compound & symmetry & case & lab value & theory & remark & magnetic moment [μB/atom] \\
\hline
MnIrCoAl & P4/nmm, #129 & - & - & rVV10 & - & 1.05 \\
Co$_{2}$AlSi & Fm$\bar{3}$m, #225 & magnetic moments reversed on every other (110) plane & - & HSE06 hybrid DFT & - & 0.00 \\
MnO$_{4}$ & P2/m, #10 & magnetic moments reversed on every other (001) plane & - & r2SCAN+D3(BJ) & - & 0.00 \\
Ir3Fe3Pd & Cmcm & - & - & DFT (PBEsol) & - & 0.00 \\
FeNi$_{2}$Sb & Fm$\bar{3}$m, #225 & - & - & DFT-LDA & not the ground state & 0.78 \\
Cr$_{7}$Te$_{8}$ & C2/m, #12 & - & - & DFT (PBEsol) & - & 1.56 \\
Co4N & Pm-3m & at 8 GPa & - & vdW-DF2 & - & 1.24 \\
Co$_{4}$Ni$_{3}$Pt & P2/m, #10 & - & - & r2SCAN meta-GGA & - & 1.26 \\
Cs$_{2}$FeF$_{6}$ & P$\bar{3}$m1, #164 & magnetic moments reversed on every other (10$\bar{1}$1) plane & - & r2SCAN meta-GGA & - & 0.00 \\
YFe2Ge2 & I4/mmm & +2.25% biaxial strain in the (001) plane & - & DFT (PBEsol) & doubtful & 0.00 \\
Y$_{2}$Co$_{4}$Si$_{3}$P & P4mm, #99 & uniaxial [110] strain of +2% & - & HSE06 hybrid DFT & - & 0.17 \\
Fe7Pd9 & I4/mmm & -0.5% biaxial strain in the (110) plane & - & HSE06 hybrid DFT & not the ground state & 0.26 \\
VSTe & I2$_{1}$2$_{1}$2$_{1}$, #24 & keeping the SnSTe lattice & - & r2SCAN meta-GGA & - & 0.33 \\
TiTaFeNi & F-43m & - & - & r2SCAN meta-GGA & doubtful & 0.05 \\
Ba$_{2}$CoAu & R3m, #160 & keeping the Ba$_{2}$IrAu lattice & - & DFT (PBEsol) & - & 0.16 \\
MnHfF$_{6}$ & Fm$\bar{3}$m, #225 & parallel spin alignment & - & DFT-LDA & - & 0.62 \\
Mo3PbO8 & Immm & - & - & r2SCAN+rVV10 & - & 0.33 \\
TlNiAlF$_{6}$ & P312, #149 & - & - & HSE06 hybrid DFT & - & 0.22 \\
Co2Al5 & R-3m & spins alternating (11-20) planes & - & r2SCAN meta-GGA & - & 0.00 \\
BaAgCrTe3 & P21/m & spins ferromagnetic & - & r2SCAN meta-GGA & - & 0.50 \\
Cs2RuCl5Br & I4mm, tetragonal & +1.5% uniaxial strain along [100] & - & MS-PBEl & - & 0.22 \\
Co$_{2}$NiCu$_{3}$Sn$_{2}$ & Pm, #6 & uniaxial [001] strain of -0.5% & - & DFT (PBEsol) & - & 0.23 \\
CuAs$_{2}$O$_{4}$ & P4$_{2}$/mbc, #135 & biaxial ε$_{∥}$ = +1.5%, (110) plane & unstrained CuAs2O4 (tetragonal trippkeite (schafarzikite type), P42/mbc): saturation moment per atom = 0.15 μB (1.85 K, SQUID magnetization) & r2SCAN meta-GGA & - & 0.14 \\
D03 Fe$_{3}$Al & - & biaxial ε$_{∥}$ = -2%, (111) plane & unstrained Fe3Al (Fm-3m): saturation moment per atom = 1.3 μB & SCAN+rVV10 & - & 1.79 \\
CrFeIr$_{2}$ & Pmmm, #47 & +3% biaxial strain in (001), no Poisson relaxation & - & HISS & doubtful: the run may have ended in a false, metastable or unconverged electronic or spin state & 1.11 \\
CaSb$_{2}$RuO$_{6}$ & R3, #146 & - & - & r2SCAN meta-GGA & - & 0.20 \\
Ni$_{3}$Ag & Pmm2, #25 & - & - & HSEsol & - & 0.60 \\
MnFe3Al2 & Cmmm & at 2 GPa & - & vdW-DF2 & - & 0.24 \\
CrIr3 & Pm-3m & -0.75% uniaxial strain along [111] & - & r2SCAN meta-GGA & - & 0.33 \\
TaCo$_{2}$ & Fd$\bar{3}$m, #227 & biaxial ε$_{∥}$ = +1.5%, (001) plane & - & PBEsol+SOC & - & 0.20 \\
FeCo$_{2}$Sn & P4/mmm, #123 & - & FeCo2Sn (Fm-3m): saturation moment per atom = 1.295 μB (film, 5 K, magnetometry) & DFT-LDA & doubtful: it relaxed to a cell whose proportions differ from the given one's by over 8% & 1.05 \\
KMoOsO$_{6}$ & P312, #149 & keeping the KCrOsO$_{6}$ lattice & - & SCAN & - & 0.33 \\